Computed values

## MgHfNi$_2$ in Fm-3m
AM05 results
remark: without LO-TO splitting
highest phonon wavenumber at q = 0 (without LO–TO splitting): 309 1/cm

## ZnTl$_2$SiP$_4$ in I-42m
DFT-r2SCAN results
remark: without LO-TO splitting
highest phonon wavenumber at q = 0 (without LO–TO splitting): 440 1/cm

## VP2 in C2/m, -0.8% uniaxial strain along [001]
DFT-PBEsol results
remark: without LO-TO splitting
highest phonon wavenumber at q = 0 (without LO–TO splitting): 466 1/cm

## CaIn2SnO6 in R3
DFT-PBEsol results
remark: without LO-TO splitting
highest phonon wavenumber at q = 0 (without LO–TO splitting): 594 1/cm

## ZnAl2O4 spinel in Fd-3m
DFT-PBEsol results
remark: without LO-TO splitting
highest phonon wavenumber at q = 0 (without LO–TO splitting): 751 1/cm
experimental value: highest zone-centre phonon = 758 cm⁻¹ (single crystal, Raman)

## Pb$_6$SSe$_5$ in C2/m, -0.5% biaxial strain parallel to (100)
DFT-HSE06 results
remark: without LO-TO splitting
highest phonon wavenumber at q = 0 (without LO–TO splitting): 167 1/cm

## Cs$_4$RbCuO$_2$Te in P4/mmm
DFT-r2SCAN results
remark: without LO-TO splitting
highest phonon wavenumber at q = 0 (without LO–TO splitting): 609 1/cm

## Sc$_4$PSe$_3$ in Pm-3m, +2% biaxial strain parallel to (111)
DFT-r2SCAN results
remark: without LO-TO splitting
highest phonon wavenumber at q = 0 (without LO–TO splitting): 274 1/cm